Simulation summary

When Ga3InN4 (Cm) is calculated with GFN1-xTB (tight binding), the volume is 13.9 Å³/atom.

We ran PBEsol on InAlN2 (P3m1) (-1.5% uniaxial strain along [0001]) and found that its volume is 12.8 Å³/atom.

When 2H delafossite InCuO2 (at 3 GPa) is calculated with PET-OMat-S (machine-learned potential), the volume is 13.9 Å³/atom. Measurements on InCuO2 (R-3m) at ambient pressure find a volume of 13.60 Å³/atom (diffraction).

When Mn2SSe (P3m1) is calculated with PET-OMat-S (machine-learned potential) (remark: not the ground state), the volume is 24.3 Å³/atom.

When Cd3ZnS2Se2 (Cmm2) is calculated with PBEsol, the volume is 24.9 Å³/atom.

When Ga2TeSe (P-6m2) (P-6m2 order with 35% unlike pairs) is calculated with PET-OMAD-S+D3(BJ) (machine-learned potential), the volume is 25.3 Å³/atom.

We ran PBE+D4 on CuAu-ordered InGaSb2 (P-4m2) and found that its volume is 32.0 Å³/atom.

We ran PBE on zirconium nitride (P6_3/mmc) and found that its volume is 12.5 Å³/atom. In experiments on ZrN (Fm-3m), the volume is 11.99 Å³/atom (diffraction).

We ran PBEsol+D3(BJ) on CaBe2CS (P3m1) and found that its volume is 12.2 Å³/atom.

We ran PBE on CuPt-ordered In2AsSb (R3m) and found that its volume is 33.3 Å³/atom.

We ran CHGNet 0.3.0 (machine-learned potential) on CoWP (Pnma) (-1.5% biaxial strain in the (001) plane) (remark: doubtful: it relaxed to a cell whose proportions differ from the given one's by over 8%) and found that its volume is 12.2 Å³/atom.

We ran SCAN on BaAl2ZrO6 (R32) and found that its volume is 10.8 Å³/atom.

We ran PBE on CoZnTe2 (R-3m) and found that its volume is 21.8 Å³/atom.

We ran AM05 on Pb2SSe (Pmm2) and found that its volume is 27.8 Å³/atom.

When CdHg3Te4 (Cm) is calculated with Stillinger-Weber (force field), the volume is 33.8 Å³/atom.

When cristobalite-type AlPO4 (I-4) is calculated with MACE-MPA-0 (machine-learned potential), the volume is 16.4 Å³/atom. Experimentally, AlPO4 (P3121) has a volume of 12.89 Å³/atom (diffraction).

When zinc blende tin carbide (F-43m) is calculated with LDA, the volume is 15.8 Å³/atom.

We ran optB88-vdW on hafnium silicate (Cmmm) and found that its volume is 10.2 Å³/atom. As measured, HfSiO4 (I41/amd) has a volume of 10.73 Å³/atom (diffraction).

When NaClF2 (R-3m) is calculated with PET-MAD-S 1.6 (machine-learned potential), the volume is 15.9 Å³/atom.

We ran revPBE on Ir3NiSi4 (Pm) and found that its volume is 14.2 Å³/atom.

When KLiNb2O6 (R3m) (R3m order with 40% unlike pairs) is calculated with r2SCAN, the volume is 15.6 Å³/atom.

When O2-LCO (P6_3mc) is calculated with MACE-MPA-0 (machine-learned potential), the volume is 8.5 Å³/atom. Experimentally, LiCoO2 (R-3m) has a volume of 8.06 Å³/atom (diffraction).

We ran PET-OMat-S (machine-learned potential) on MgCdZnO3 (P3m1) (-1% biaxial strain in the (0001) plane) and found that its volume is 11.0 Å³/atom.

We ran PET-OMat-S (machine-learned potential) on quartz-type aluminum arsenate and found that its volume is 14.6 Å³/atom. Experimentally, AlAsO4 (P3121) has a volume of 13.66 Å³/atom (diffraction).

When GeSc2Se2Te2 (I-4m2) (+2.25% uniaxial strain along [100]) is calculated with PET-OMAD-S (machine-learned potential), the volume is 26.0 Å³/atom.

When Mg2Ag3In3 (P-6m2) is calculated with BLYP, the volume is 22.9 Å³/atom.

We ran PET-MAD-S 1.6 (machine-learned potential) on hafnium nitride (F-43m) (+1% biaxial strain in the (110) plane) and found that its volume is 14.8 Å³/atom. When unstrained HfN (Fm-3m) is measured, the volume is 11.53 Å³/atom (diffraction).

We ran revPBE on AlVGe2 (R3m) and found that its volume is 17.6 Å³/atom.

When In2GaSb3 (P3m1) (+1.5% biaxial strain in the (10-10) plane) is calculated with PBEsol, the volume is 33.2 Å³/atom.

We ran MACE-MPA-0 (machine-learned potential) on LaB5C (P4mm) and found that its volume is 9.9 Å³/atom.

We ran PBEsol on W2NbCrN4 (P3m1) (-1% biaxial strain in the (0001) plane) and found that its volume is 9.5 Å³/atom.

We ran vdW-DF-cx on iridium and found that its volume is 14.2 Å³/atom. In the lab, it shows a volume of 14.15 Å³/atom (diffraction).